We ran PBE on orthorhombic LiInS2 (Pna2_1, orthorhombic) and found that its net magnetization is 0.0 μ_B/atom.
As measured, BiMnO3 (C2/c) has a saturation moment per atom of 0.784 μB (monoclinic distorted perovskite, magnetization). When monoclinic BiMnO3 (C2/c, monoclinic) is calculated with HSE06, the net magnetization is 0.0 μ_B/atom.
When cubic BaNi2F6 (Fm-3m, cubic) is calculated with r2SCAN+U, the net magnetization is 0.0 μ_B/atom.
Experimentally, Fe2O3 (maghemite (γ)) has a saturation moment per atom of 0.472 μB (0 K). We ran r2SCANh on monoclinic Fe2O3 (C2/m, monoclinic) and found that its net magnetization is 0.0 μ_B/atom.
When trigonal Ca4Mn2As2Se3 (P-3m1, trigonal) is calculated with r2SCAN+rVV10, the net magnetization is 0.0 μ_B/atom.
We ran r2SCAN+rVV10 on K2Au2P2Se6 (C2/m) and found that its net magnetization is 0.0 μ_B/atom.
We ran r2SCAN on trigonal WRe2C (P3m1, trigonal) and found that its net magnetization is 0.0 μ_B/atom.
We ran r2SCAN+rVV10 on rhombohedral NiPdO3 (R-3, rhombohedral) and found that its net magnetization is 0.0 μ_B/atom.
When monoclinic K3BP2 (C2/c, monoclinic) is calculated with HSE06, the net magnetization is 0.0 μ_B/atom.
When monoclinic AgPtF6 (C2/c, monoclinic) is calculated with r2SCAN, the net magnetization is 0.0 μ_B/atom.
When tetragonal K2NiMnCl6 (P4/mmm, tetragonal) is calculated with r2SCAN+U+rVV10, the net magnetization is 0.0 μ_B/atom.
We ran r2SCAN+rVV10 on orthorhombic Li3SbS4 (Pmn2_1, orthorhombic) and found that its net magnetization is 0.0 μ_B/atom.
When La2Ni6Cu11 (R-3m) is calculated with r2SCAN, the net magnetization is 0.0 μ_B/atom.
We ran r2SCAN on BiMn4O3(SeO3)3 (P1) and found that its net magnetization is 0.5 μ_B/atom.
We ran r2SCAN on YbMgSi (P-62m) and found that its net magnetization is 0.0 μ_B/atom.
When triclinic Zn2Sc2(CN2)5 (P-1, triclinic) is calculated with PBE, the net magnetization is 0.0 μ_B/atom.
We ran PBE on tetragonal NiHfN (P4/nmm, tetragonal) and found that its net magnetization is 0.0 μ_B/atom.
When Np3Ir2Ga9 (C2/m) is calculated with r2SCAN, the net magnetization is 0.0 μ_B/atom.
We ran r2SCAN+rVV10 on tetragonal KNdTiO4 (P4/nmm, tetragonal) (remark: 4f moments left out) and found that its net magnetization is 0.0 μ_B/atom.
We ran PBE on tetragonal MgIn3 (P4/mmm, tetragonal) and found that its net magnetization is 0.0 μ_B/atom.
We ran HSE06 on monoclinic KAg(OH)2 (C2/m, monoclinic) and found that its net magnetization is 0.0 μ_B/atom.
We ran PBE on monoclinic La2Si2O7 (C2/m, monoclinic) and found that its net magnetization is 0.0 μ_B/atom.
We ran r2SCAN on triclinic TaSeBr (P-1, triclinic) and found that its net magnetization is 0.0 μ_B/atom.
When tetragonal LiMg2CuGe2 (P-4m2, tetragonal) is calculated with r2SCAN, the net magnetization is 0.0 μ_B/atom.